| formula | symmetry | case | functional | calculated bandgap energy [eV] | experimental value |
|---|---|---|---|---|---|
| ScClBr$_{2}$ | C2/m, monoclinic | - | HSE06+D3 | 4.4 | - |
| MgNi$_{2}$Ga | P4/mmm, tetragonal | at the lattice parameters of MgPd$_{2}$Ga | PBEsol+DMFT | 0.0 | - |
| magnesium thiogallate | P-42m, tetragonal | - | DD-r2SCANH | 3.9 | - |
| ScLi$_{2}$Sb | P4/mmm, tetragonal | at the lattice parameters of ScAg$_{2}$Sb | HSE06 | 0.0 | - |
| HfRuC | P-62m | - | HSE06 | 0.0 | - |
| calcium peroxide | C2/c, monoclinic | (001) in-plane biaxial strain of -3% | r2SCANh | 4.7 | - |
| ZnSe | P3m1 | - | MS2 | 1.7 | ZnSe (F-43m): band gap 2.67 eV (300 K, direct) |
| ReNiPdSe$_{6}$ | P312, trigonal | - | MGGAC | 0.0 | - |
| Zr4B2TeSe | P-6m2 | on the lattice of Zr4C2TeSe | HISS | 0.0 | - |
| silver arsenide | Pm-3m, cubic | - | WC | 1.4 | - |
| V$_{5}$RhAl$_{2}$ | P-4m2, tetragonal | - | r2SCAN | 0.0 | - |
| tetragonal strontium dicarbide | I4/mmm, tetragonal | (110) in-plane biaxial strain of +2.4% | HSE06 | 3.1 | - |
| MgCdSSe | P3m1, trigonal | (0001) in-plane biaxial strain of -0.5% | LDA | 1.3 | - |
| Ag$_{2}$SnBr$_{6}$ | R-3, rhombohedral | under 4 GPa pressure | HSE06+D3 | 2.3 | - |
| Sr$_{2}$Ni$_{2}$Si$_{5}$Ge | Amm2, orthorhombic | - | vdW-DF-cx | 0.0 | - |
| Nb2CrCu | Fm-3m | - | N12-SX | 0.0 | - |
| nitrogen | C2/c, monoclinic | under 4 GPa pressure | r2SCAN+D3(BJ) | 7.0 | N2 (Pa-3): optical gap 8.5 eV (film, 6 K, VUV absorption) |
| Ag$_{2}$SnPbBr$_{6}$ | Cm, monoclinic | +2% biaxial strain parallel to (001), zero out-of-plane strain | B1WC | 3.6 | - |
| Ca2PF | Pmmn | - | HSE06 | 1.9 | - |
| Pd$_{2}$CuZn | Cmmm, orthorhombic | - | PBEsol | 0.0 | - |
| ScAlN2 | R3m | at 12 GPa | PBE0 | 5.0 | - |
| CaTiN2 | R-3m | on the lattice of CaHfN2 | HSE06 | 1.0 | - |
| PbSn$_{4}$SeTe$_{4}$ | I4mm, tetragonal | - | optB86b-vdW | 0.3 | - |
| dititanium carbide | R-3m, rhombohedral | - | HSEsol | 0.0 | - |